Task: estimate the RPBE result for Zn₂SiGeP₄ (Pc) ((010) plane strained biaxially by +3.6%, remaining dimensions unchanged).
Answer: computed minimum direct band gap 1.244 eV

Task: estimate the EAM (force field) result for intermetallic FeCo₂Ni (P4/mmm) (biaxially strained by +3.6% in the (001) plane).
Answer: strain energy 4.174 meV per atom and mean biaxial stress (tension positive) 0.887 GPa

Task: estimate the PBEsol result for ZrNiSi₂ (zirconium nickel silicide) (Pmn2₁) (biaxially strained by -1.5% in the (100) plane).
Answer: N(E) within ~0.2 eV of EF 0.279 states/eV per atom, strain energy 5.146 meV per atom and mean biaxial stress (tension positive) -4.062 GPa

Q: What does r2SCAN give for yavapaiite-type BaSnP₂O₈?
A: The cell volume per atom is 14.2 Å^3/atom.
Measurements on it find a volume of 14.13 Å³/atom (293 K, diffraction).

Task: estimate the LDA result for half-Heusler yttrium platinum antimonide.
Answer: bulk modulus 117 GPa

Task: estimate the PBE+D3(BJ) result for AuCuSn8 (C222).
Answer: computed band-gap energy 0.00 eV

Task: estimate the PET-MAD-S 1.6 (machine-learned potential) result for CdHg₃Se₄ (cadmium mercury selenide) (P4̄3m) ((001) plane strained biaxially by -1.5%, remaining dimensions unchanged).
Answer: strain energy 4.176 meV per atom and mean biaxial stress (tension positive) -1.567 GPa

Task: estimate the LDA result for rock salt niobium carbide.
Answer: N(E) within ~0.2 eV of EF 0.370 states/eV per atom and average electron speed at the Fermi level 8.001 10⁵ m/s

Q: What does PBEsol give for paraelectric LiNbO3 (R-3c) (at 5 GPa)?
A: The cell volume per atom is 10.3 Å^3/atom.
When LiNbO3 (R-3c) at ambient pressure is measured, the volume is 10.29 Å³/atom (diffraction).

Q: What does r2SCAN give for TaVC₂ (tantalum vanadium carbide) (P4/mmm)?
A: The C13 is 142.4 GPa, the C33 is 689.1 GPa, the C44 is 192.7 GPa, the Poisson's ratio (Hill) is 0.220, the polycrystalline longitudinal elastic wave velocity vl is 7.712 km/s and the shear sound speed (polycrystalline) is 4.619 km/s.

Task: estimate the PBE result for intermetallic MnFeNi (I4mm) (+1.5% uniaxial strain parallel to [001]) (remark: not the ground state).
Answer: cell volume per atom 11.2 Å^3/atom

Q: What does LDA give for Al₃GaSb₂As₂ (Cmm2) (biaxially strained by +2.4% in the (001) plane)?
A: The cell volume per atom is 25.8 Å^3/atom.

Q: What does PBEsol give for intermetallic WTi₂ (I4/mmm) (biaxially strained by +0.75% in the (001) plane)?
A: The cell volume per atom is 16.1 Å^3/atom.

Task: estimate the PBE result for SrCaO2 (R-3m) (-2.4% uniaxial strain along [0001]).
Answer: computed minimum direct band gap 3.596 eV

Task: estimate the PBE+D3 result for a sheet of GaP.
Answer: ionization energy 5.38 eV

Q: What does PW91 give for ZnSiO3 (C2/m) (-2.25% uniaxial strain along [010], other dimensions held) (remark: doubtful)?
A: The directionally averaged hole effective mass (harmonic mean) is 1.133 m₀.

Q: What does EAM (force field) give for intermetallic AgCu₂Al₂ (R3m)?
A: The C44 is 31.17 GPa, the Poisson's ratio (Hill) is 0.361, the polycrystalline longitudinal elastic wave velocity vl is 4.995 km/s, the shear sound speed (polycrystalline) is 2.333 km/s and the elastic-constant Debye temperature TD is 317.0 K.

Q: What does PBEsol give for intermetallic TaIrCo₂ (P4/mmm) (+2.25% [110]/[001] shear strain)?
A: The N(E) within ~0.2 eV of EF is 0.826 states/eV per atom, the average electron speed at the Fermi level is 3.048 10⁵ m/s, the strain energy is 4.150 meV per atom and the stress in shear is 4.656 GPa.

Q: What does PBEsol give for intermetallic WMo₂ (Fmmm) (+3.6% [100]/[001] shear strain)?
A: The average nearest-neighbor distance is 2.668 Å, the minimum distance from W to its nearest neighbors is 2.677 Å and the maximum first-shell W–neighbour separation r_max is 2.767 Å.

Task: estimate the PBE0 result for a freestanding sheet of lead(II) oxide (PbO) (under an in-plane biaxial strain of +0.75%).
Answer: computed band-gap energy 4.04 eV

Task: estimate the r2SCAN result for HfTi₃N₄ (hafnium titanium nitride) (C2/m) ((100) plane strained biaxially by -3%, remaining dimensions unchanged) (remark: doubtful).
Answer: strain energy 41.22 meV per atom

Task: estimate the BLYP result for AlYSc₂O₆ (aluminum yttrium scandium oxide) (R32).
Answer: computed band-gap energy 3.65 eV

Q: What does vdW-DF2 give for lanthanum niobate (LaNbO₄) (P4̄m2)?
A: The directionally averaged hole effective mass (harmonic mean) is 7.888 m₀.

Task: estimate the PET-OMat-S (machine-learned potential) result for intermetallic AgIn (P4/mmm) (biaxially strained by +2.4% in the (001) plane) (remark: without LO-TO splitting).
Answer: ω_max(Γ) 110 cm-1

Q: What does PBE give for CrWSb₂ (chromium tungsten antimonide) (P3̄m1)?
A: The cell volume per atom is 21.0 Å^3/atom.

Task: estimate the r2SCAN result for Bi2FeAlO6 (R3) (+1% biaxial strain in the (0001) plane) (remark: not the ground state; doubtful: two programs disagree under PBEsol).
Answer: directionally averaged hole effective mass (harmonic mean) 2.187 m₀

Q: What does r2SCAN give for Y₂TaNbO₈ (yttrium tantalum niobium oxide) (C2) (-1.5% uniaxial strain parallel to [010])?
A: The maximum first-shell Ta–neighbour separation r_max is 1.939 Å and the mean lateral strain ε_lat is 0.303 %.

Q: What does PET-OMAD-S (machine-learned potential) give for TaTi₃Si₄ (tantalum titanium silicide) (Pmmm)?
A: The Voigt–Reuss–Hill shear modulus is 49.56 GPa, the Young's modulus (Voigt–Reuss–Hill average) is 133.1 GPa, the Poisson's ratio (Hill) is 0.343, the polycrystalline longitudinal elastic wave velocity vl is 5.772 km/s, the shear sound speed (polycrystalline) is 2.821 km/s and the elastic-constant Debye temperature TD is 386.3 K.

Q: What does PBE give for Cs₂SnPbCl₃Br₃ (Pm) (at p = 1.5 GPa)?
A: The directionally averaged hole effective mass (harmonic mean) is 0.186 m₀.

Task: estimate the RPBE result for tantalum pentoxide (Ta₂O₅) (Pmm2) (biaxially strained by -1% in the (001) plane).
Answer: directionally averaged hole effective mass (harmonic mean) 1.888 m₀

Q: What does LDA give for Mg₂ZrTiO₆ (magnesium zirconium titanium oxide) (P4/mmm)?
A: The computed minimum direct band gap is 0.913 eV.

Task: estimate the rSCAN result for Rb₂ZnPtCl₆ (rubidium zinc platinum chloride) (P3̄m1) (remark: doubtful: it includes the strain energy of another functional's geometry).
Answer: enthalpy of formation -1.32 eV per atom